Computed values

formula & symmetry & system & functional & remark & volume [Å³ per atom] & observed \\
\hline
Zn3Cd2S2Te3 & R3m, no. 160 & pressurized to 0.5 GPa & LDA & - & 25 & - \\
BiMgKBr6 & P312, no. 149 & - & r2SCAN0 & - & 35 & - \\
Pt3S2Se4 & P-3m1 & - & r2SCAN+D3(BJ) & - & 20 & - \\
LiC2N3 & Cmcm & - & r2SCAN+D3(BJ) & - & 11 & - \\
ZnCd3S3Se & R3m, no. 160 & - & PET-OMat-S (machine-learned potential) & - & 25 & - \\
Sn8HgZn3 & Pm-3m, no. 221 & - & PBEsol & - & 25 & - \\
Al2GaP2As & Imm2, no. 44 & - & LAK & - & 22 & - \\
GaIn3TeS3 & Pm, no. 6 & - & r2SCAN & - & 26 & - \\
Al3TaTi2 & Cmmm, no. 65 & - & r2SCAN+SOC & - & 16 & - \\
ZnCoMn2 & P4mm, no. 99 & pressurized to 2.5 GPa & PET-OMat-S (machine-learned potential) & - & 12 & - \\
AlNi4Ru2Ge5 & I4/mmm, no. 139 & - & r2SCAN+rVV10 & - & 13 & - \\
GaCdSbSe & R3m, no. 160 & - & r2SCAN & - & 29 & - \\
NaAgLiSb & P63mc & +1% biaxial strain in the (0001) plane & HSE06 & - & 23 & - \\
Au5La & P4/mmm, no. 123 & - & vdW-DF & - & 22 & - \\
β-Y2Si2O7 & C2/m & +0.75% biaxial strain in the (100) plane & PET-OMAD-S (machine-learned potential) & - & 13 & unstrained Y2Si2O7 (C2/m): volume = 12.92 Å³/atom (280 K, diffraction) \\
Al2Mo5Ru & P-4m2, no. 115 & - & SOGGA11 & - & 15 & - \\
W5Mo3 & I-4m2, no. 119 & - & r2SCAN+SOC & - & 16 & - \\
Nb2WAlC2 & P63mc & - & PBEsol & - & 13 & - \\
GaCd2AgTe4 & Pmn2_1, no. 31 & - & r2SCAN & - & 33 & - \\
La2IrNi & R3m & - & vdW-DF2 & - & 30 & - \\
TaCuN2 & R-3m, no. 166 & - & PBEsol & - & 10 & volume = 12.38 Å³/atom (293 K, diffraction) \\
Zn3Mg2S4Te & R3m, no. 160 & - & r2SCAN+rVV10+SOC & - & 22 & - \\
Zn4CoMn & P4/mmm, no. 123 & - & r2SCAN & doubtful: the cell isn't fully relaxed & 13 & - \\
IrRhSrGe2 & I-4m2, no. 119 & - & PBEsol & - & 19 & - \\
GaScN2 & R-3m, no. 166 & uniaxially strained by +2% along [0001] & WC & - & 11 & - \\
GeSi2C3 & Cm & +1% biaxial strain in the (001) plane & GFN1-xTB (tight binding) & - & 12 & - \\
Ag2InGaSSe3 & P1 & - & r2SCAN-L & - & 26 & - \\
AlGa2In2Sb5 & Imm2, no. 44 & - & PET-OMAD-S+D3(BJ) (machine-learned potential) & - & 30 & - \\
CaAl2O4 & P21/m & - & MS1 & - & 10 & CaAl2O4 (P21/c): volume = 12.73 Å³/atom (diffraction) \\
CdBe5Te6 & P31m, no. 157 & - & r2SCAN+D3(BJ)-ATM+SOC & - & 24 & - \\
MgCa2NSb & P4/mmm, no. 123 & - & LDA & - & 20 & - \\
Cd4Mg2SeSTe4 & C2, no. 5 & - & MS1 & - & 29 & - \\